Calculated properties

Se2Te2VZr, nanosheet by WC -> magnetic moment per atom 0.22 μB per atom
LiMnPO4 in Pnma, -1.2% biaxial strain in the (001) plane by DFT (PBE) -> hole eff. mass (directional harmonic avg.) 2.729 m₀, largest local magnetic moment (spin contribution) 4.522 μ_B, energy relative to the unstrained structure 2.167 meV atom⁻¹, ⟨σ∥⟩ (tension positive) -2.275 GPa; vs measured: unstrained LiMnPO4 (Pnma): ordered moment 4.29 μB (for Mn)
LuNbO6Pb2 in P4/mmm by DFT (PBE) -> formation enthalpy -2.15 eV atom⁻¹
defect chalcopyrite Ga2HgSe4, -3% (110) biaxial strain by DFT (r2SCAN) -> conduction-band effective mass 0.14 m₀
NbS5SeW2, nanosheet by DFT (PBE) -> unit-cell edge length a 3.273 Å, b lattice parameter 17.00 Å, mean nearest-neighbor separation 2.438 Å, out-of-plane distance between the outermost atoms 3.311 Å
AlC2ScZn in P-4m2, external pressure of 1.5 GPa by DFT (PBE) -> average volume per atom 13.4 Å³ per atom
ZrPtS2Se2, sheet, -0.75% biaxial strain in its plane by HSE06@PBE -> theoretical lowest direct band-gap energy E_dir 1.768 eV
rhombohedral Al4C3 in R-3m, uniaxial strain ∥ [1-100]: +2.4% by DFT (PBE) -> hole eff. mass (directional harmonic avg.) 0.679 m₀, energy relative to the unstrained structure 5.492 meV atom⁻¹, uniaxial tensile stress (negative in compression) 6.239 GPa
Li4FeOsO6 in C2 by PBE+U -> unit-cell edge length a 5.161 Å, b lattice parameter 8.909 Å, lattice parameter c 5.156 Å, cell angle beta (conventional cell) 109.8 deg
Cs4BaBr6 in R-3c by PET-MAD-S 1.6 (machine-learned potential) -> average volume per atom 45.7 Å³ per atom
Ruddlesden-Popper Ba2O4Sn in I4/mmm, -3% (110) biaxial strain by DFT (PBEsol) -> frequency of the lowest Γ-point optical mode (negative values denote imaginary frequencies) 83.34 cm^-1, average ε∞ 4.373, directionally averaged long-wavelength refractive index 2.091
CuInO in Aem2, uniaxial strain ∥ [100]: -1% by DFT (PBEsol) -> D(E) averaged from about 0.4 eV below to about 0.4 eV above EF 0.187 states/eV per atom, energy relative to the unstrained structure 0.074 meV atom⁻¹